Calculated properties

At the DFT-LDA level, the (100) surface of CrGeTe2 (Pnnm) (10.2 Å film) (remark: doubtful: it includes the strain energy of another functional's geometry) shows a surface energy γ of 0.59 J m⁻².

According to r2SCAN meta-GGA, SnSi5 (P3m1) has an average volume per atom of 22.3 Å³/atom.

According to HSE06@PBE, a (010)-oriented surface of Ge$_{2}$NPO (Cc) (t$_{film}$ = 6.2 Å) has an electron affinity χ of 4.02 eV.

According to DFT-LDA, a neutral Hf-on-Zr antisite in HfZrAl (Ima2) (24-atom cell) has a mean density of states in a window of roughly ±0.4 eV centred on E$_{F}$ of 1.001 states/eV per atom.

According to non-SCC DFTB+LJ (tight binding), a 2D slab of r-boron nitride (R3m) (layer count 4) has an electron effective mass m* of 0.53 m_0.

At the DFT (PBEsol) level, a (10$\bar{1}$0)-oriented surface of WN (tungsten mononitride) (P6$_{3}$/mmc) (t$_{film}$ = 4.9 Å) shows a mean density of states in a window of roughly ±0.4 eV centred on E$_{F}$ of 0.454 states/eV per atom.

When NbN (phase not stated) is measured, the work function is 3.92 eV. According to DFT (PBE), the (11-20) surface of delta′-NbN (P63/mmc) (8.9 Å film) has a work function φ of 3.57 eV.

At the HSE06@PBE level, In$_{3}$AlN$_{4}$ (P3m1) shows a calculated band gap E$_{g}$ of 1.23 eV.

At the WC level, S₂Te₂VW (P3m1, no. 156) shows a mean density of states in a window of roughly ±0.4 eV centred on E$_{F}$ of 0.345 states/eV per atom, a spin polarization near the Fermi level of -30.93 % and a maximum atom-resolved spin moment of 0.717 Bohr magnetons.

According to DFT (PBE), C replacing N (CN) (next to 3 Al and 1 Sc) in ScAlN$_{2}$ (P3m1) (substitution level 1/18) has a maximum atom-resolved spin moment of 0.323 Bohr magnetons.

According to DFT (PBEsol), a neutral Ga-on-In antisite defect (GaIn) (site 1 of 2) in In$_{2}$AlGaO$_{6}$ (Cm) (pure-element reservoirs, 30-atom supercell) has an E$_{form}$ of -0.45 eV.

At the PW91 level, the (001) surface of SnSiO4 (P-421m) (11.9 Å film) shows an electron affinity χ of 5.16 eV.

According to DFT (PBEsol), Al2Ni (P-3m1) has a mean density of states in a window of roughly ±0.4 eV centred on E$_{F}$ of 0.436 states/eV per atom.

At the r2SCAN meta-GGA level, the (100) surface of Ti4CN (Cmmm) (3.5 Å film) shows a mean density of states in a window of roughly ±0.2 eV centred on E$_{F}$ of 0.956 states/eV per atom.

At the r2SCAN meta-GGA level, the (110) surface of RhCo4 (I4/m) (7.9 Å film) shows a work function φ of 4.29 eV.

According to DFT (PBEsol), Ti$_{4}$C$_{3}$N (R$\bar{3}$m) has a formation energy per atom of -1.20 eV atom⁻¹.

According to DFT-LDA, HfSnGe$_{2}$O$_{8}$ (P$\bar{1}$) has an electron effective mass m* of 0.30 m_0.

According to DFT (PBE), a neutral vacancy on the N sublattice (VN) (site 3 of 3) in B$_{5}$N$_{3}$As$_{2}$ (R3m) (40-atom supercell) has a mean density of states in a window of roughly ±0.4 eV centred on E$_{F}$ of 0.055 states/eV per atom.

According to RPBE, a (11$\bar{2}$0)-oriented surface of CoNiCu (P3m1) (t$_{film}$ = 6.2 Å) has a mean density of states in a window of roughly ±0.2 eV centred on E$_{F}$ of 1.083 states/eV per atom, a spin polarization near the Fermi level of -70.17 % and a maximum atom-resolved spin moment of 1.890 Bohr magnetons.

According to DFT (PBE), a (100)-oriented surface of ZrGeTe (P4/nmm) (t$_{film}$ = 9.6 Å) has a surface energy γ of 1.14 J m⁻².

As measured, bulk PbS0.5Se0.5 (alloy, Fm-3m) has a band gap of 0.33 eV (300 K). According to DFT (PBE), a (11$\bar{2}$0)-oriented surface of Pb$_{2}$SSe (R$\bar{3}$m) (t$_{film}$ = 8.6 Å) has a calculated band gap E$_{g}$ of 1.28 eV.

In experiments on NaCl (Fm-3m), the electron affinity is 0.5 eV (single crystal, from Ag vacuum threshold minus Ag contact barrier, internal photoemission threshold). According to MS2, the (110) surface of rock-salt NaCl (Fm-3m) (12.1 Å film) has an electron affinity χ of 1.64 eV.

In experiments on MgGeO3 (Pbca), the optical gap is 5.68 eV (polycrystal, 295 K, diffuse reflectance). According to HSE06@PBE, magnesium metagermanate ilmenite has a calculated width of the largest electronic gap close to E$_{F}$ of 5.746 eV and a calculated occupied-unoccupied gap of 5.746 eV.

According to DFT-LDA, a (11$\bar{2}$0)-oriented surface of InGaAlN$_{3}$ (P3m1) (t$_{film}$ = 8.2 Å) has a calculated minimum direct energy gap of 0.816 eV.

According to HSE06 hybrid DFT, Hf$_{2}$ZrTiO$_{8}$ (I$\bar{4}$2m) has a calculated band gap E$_{g}$ of 4.97 eV.

At the DFT-LDA level, a (11$\bar{2}$0)-oriented surface of MgCdS$_{2}$ (P3m1) (t$_{film}$ = 8.1 Å) shows a mean NN distance of 2.394 Å, a slab thickness d between the centres of the outermost atoms of 6.497 Å and a shortest nearest-neighbor distance of 2.350 Å.

At the DFT (PBE) level, NbW (Cmmm) shows an average volume per atom of 16.9 Å³/atom.

At the r2SCAN meta-GGA level, a neutral vacancy on the Ti sublattice (VTi) in TiTaAl$_{6}$ (Cmmm) (32-atom supercell) shows a mean density of states in a window of roughly ±0.4 eV centred on E$_{F}$ of 0.271 states/eV per atom.

At the HSE06@PBE level, a 2D slab of AlNbN$_{2}$Br$_{2}$ (Pm) (layer count 2) (remark: doubtful) shows an electron affinity χ of 3.80 eV.

At the DFT (PBE) level, a (010)-oriented surface of Bi$_{2}$Sb$_{2}$SeTe$_{5}$ (Cm) (t$_{film}$ = 8.6 Å) shows an ionization potential of 4.75 eV.

At the MACE-MPA-0+D3(BJ) (machine-learned potential) level, In$_{2}$HfSiO$_{7}$ (Cm) shows a formation energy per atom of -2.58 eV atom⁻¹.

According to r2SCAN+rVV10, W$_{2}$SSe$_{2}$Te (P3m1) has a calculated occupied-unoccupied gap of 0.089 eV.